Calculated properties

compound; symmetry; system; functional; remark; result; experimental value
SnPb4Se5; I4/mmm; -1.5% biaxial strain in the (001) plane; GFN1-xTB (tight binding); -; volume 24.5 A^3/atom; -
CdCu3S4; Amm2; -; PW91; -; density of states N(E) averaged over approximately E_F ± 0.2 eV 0.864 states/eV per atom; -
wurtzite GaAs; P63mc; +3.6% uniaxial strain along [11-20]; LDA; -; softest optical mode frequency at q = 0 (negative if unstable) 54.45 1/cm; -
cubic WO3; -; -; GGA-PBEsol; -; calculated energy band gap 0.55 eV; WO3 (phase not stated): band gap = 2.7 eV (indirect, approximate)
MnTe; P6_3/mmc; -; GGA-PBE; not the ground state; "density of states N(E) averaged over approximately E_F ± 0.2 eV 0.638 states/eV per atom; mean magnitude of the group velocity on the Fermi surface 4.442 10⁵ m/s; spin polarisation of the electronic states near the Fermi level -3.50 %; largest atomic spin magnetic moment 3.928 μB"; MnTe (NiAs type, P63/mmc): ordered moment = 5 μB (for Mn)
AlGaSc2N4; Cm; -; HSE; -; calculated energy band gap 2.20 eV; -
CaMn2PAs; P3m1; at 4 GPa; GGA-PBE; -; largest atomic spin magnetic moment 3.227 μB; -
trigonal Se; -; -2% biaxial strain in the (0001) plane; r²SCAN+D3(BJ); -; volume 25.8 A^3/atom; unstrained Se (P3121): volume = 26.10 Å³/atom (diffraction)
CrSr2AsO6; Fm-3m; -; r²SCAN; -; net spin moment 0.00 μB/atom; -
Pb3Se2Te; P-3m1; -; GFN1-xTB (tight binding); without LO-TO splitting; highest-frequency Γ mode without LO–TO splitting 187 1/cm; -
W3Mo; C2/m; Immm order; PET-OMAD-S (machine-learned potential); -; energy per atom referenced to the P2/m atomic arrangement -1.170 meV per atom; -
Au2KCs; P4/mmm; -; GGA-PBE; -; calculated lowest direct bandgap 1.444 eV; -
InAu2; P6_3/mmc; at 5 GPa; GGA-PBE; -; volume 18.8 A^3/atom; -
TiSi2C3; P3m1; -1.5% biaxial strain in the (0001) plane; LDA; -; volume 10.8 A^3/atom; -
Zn4TeSe3; P-43m; at 4 GPa; GGA-PBE; -; volume 23.5 A^3/atom; -
GeSi11; Cm; -0.8% biaxial strain in the (001) plane; GFN1-xTB (tight binding); -; "total energy per atom referenced to zero strain 1.262 meV per atom; mean in-plane normal stress in the tension-positive convention -1.170 GPa"; -
ReMoTe4; P-3m1; -; rev-vdW-DF2; -; "cell parameter a 3.586 angstrom; cell parameter along the c axis 27.47 angstrom; density ρ 8.605 g/cm³; mean distance to the closest neighbouring atom 2.719 angstrom"; -
zinc-blende GaN; -; +2.25% uniaxial strain along [111]; GW (G₀W₀@LDA); -; calculated lowest direct bandgap 2.558 eV; unstrained GaN (zincblende, F-43m): band gap = 3.23 eV (direct, modulated photoreflectance)
GeO2; P4_12_12; -; LDA; -; bulk elastic modulus 20 GPa; GeO2 (rutile type, P42/mnm): bulk modulus = 250 GPa
V3Ti3C2N4; C2/m; +2.4% biaxial strain in the (001) plane, other dimensions held; PET-OMat-S (machine-learned potential); -; "total energy per atom referenced to zero strain 19.12 meV per atom; mean in-plane normal stress in the tension-positive convention 12.79 GPa"; -
Sn6SSe3Te2; C2/m; -; r²SCAN; -; "d_min(Te–first shell) 3.075 angstrom; first-shell Te bond distance (max.) 3.190 angstrom"; -
Li2K4AsP; Amm2; -; GGA-PBE; -; first-shell Li bond distance (max.) 2.490 angstrom; -
CdS; P6_3mc; -; HSE; -; calculated energy band gap 2.26 eV; CdS (zincblende, F-43m): band gap = 2.53 eV (0 K, direct)
Ru4Ge3C; R3; +1.5% uniaxial strain along [0001]; PET-OMat-S (machine-learned potential); -; volume 13.9 A^3/atom; -